[r2SCAN+D3(BJ)] tetradymite-type Sb2SeTe2 (space group R-3m), +2.25% shear strain between [1-100] and [0001]: calculated band gap = 0.2 eV; vs measured: unstrained Sb2SeTe2 (R-3m): band gap = 0.34 eV (296 K, optical transmission)
[LDA] InGaAl2AsPSb2 (space group P1): calculated band gap = 0.2 eV
[evGW@r2SCAN] BeCd2Te3 (space group P3m1), using the BeZn2Te3 cell parameters: calculated band gap = 2.5 eV
[HSE06] Na2H6GeO6 (space group R-3): calculated band gap = 6.2 eV
[DD-RSH-CAM] Ca6SSe5 (space group C2/m): calculated band gap = 3.8 eV
[HSE06] LiFeO6Cl (space group P312): calculated band gap = 2.8 eV
[HSE06] Ba2BeN2 (space group I4/mmm): calculated band gap = 1.7 eV
[r2SCANh] HfTi2O6 (space group P-31m): calculated band gap = 4.0 eV
[HSE06] 2H-AuAlO2 (space group P63/mmc): calculated band gap = 1.7 eV
[HSE06+D3] CuC2N3 (space group Cmcm): calculated band gap = 3.9 eV
[HSE06] ZrVAg (space group P4/nmm), at 7.5 GPa: calculated band gap = 0.0 eV
[LDA] Ag2ScAlO4 (space group P-3m1), superlattice period 1 + 1: calculated band gap = 1.6 eV
[optB88-vdW] ZrSn2S4Se2 (space group P3m1), +3% uniaxial strain along [11-20]: calculated band gap = 0.5 eV
[PBEsol] TaNb3AsP3 (space group Pmm2): calculated band gap = 0.0 eV
[HISS] SrCuO6I (space group P312), under uniaxial strain of -0.75% in the [1-100] direction: calculated band gap = 3.5 eV
[r2SCAN0] CaRuO4 (space group I4_1/a), +0.5% biaxial strain parallel to (001): calculated band gap = 3.3 eV
[r2SCAN] TaTi2MoCo2 (space group Fmm2): calculated band gap = 0.0 eV
[HISS] CaCu4As2 (space group R-3m): calculated band gap = 0.0 eV
[HSE06+D3(BJ)] HfSn2S6 (space group R-3), at 1 gigapascals: calculated band gap = 1.3 eV
[optB88-vdW] NbWSSe3 (space group P3m1), at 2 GPa: calculated band gap = 0.0 eV
[HSE06] PbSn2ZnS4 (space group Cm), +1.5% biaxial strain in the (100) plane: calculated band gap = 1.8 eV
[HSE06] Al3PSb2 (space group P3m1), -1.6% uniaxial strain along [0001]: calculated band gap = 0.9 eV
[TASK] Be4SO3 (space group Amm2): calculated band gap = 4.6 eV
[r2SCAN+D3(BJ)] Hf3SSe5 (space group P3m1), at 2 gigapascals: calculated band gap = 0.6 eV
[B3LYP] ordered In0.8Al0.2Sb (space group I-4m2): calculated band gap = 0.6 eV
[TASK] Rb2HfBrI5 (space group I4mm): calculated band gap = 3.1 eV
[PBEsol+D3(BJ)] Bi2SSe2 (space group Pnnm): calculated band gap = 0.4 eV
[HSE06] Mg3V2O8 (space group Cmce), +1.5% biaxial strain parallel to (100): calculated band gap = 4.9 eV; vs measured: unstrained Mg3V2O8 (Cmce): optical gap = 3.85 eV (fundamental absorption boundary, optical absorption)
[LDA] ScLiO2 (space group R-3m): calculated band gap = 3.7 eV
[HISS] Ti4GePN2 (space group P-6m2), using the V4GePN2 cell parameters: calculated band gap = 0.0 eV
[r2SCAN+D3(BJ)] Lu2S3 (space group P2_1/m): calculated band gap = 2.4 eV; vs measured: Lu2S3 (corundum, R-3c): band gap = 3.18 eV
[r2SCAN] WNbZrSnS8 (space group P-1): calculated band gap = 0.0 eV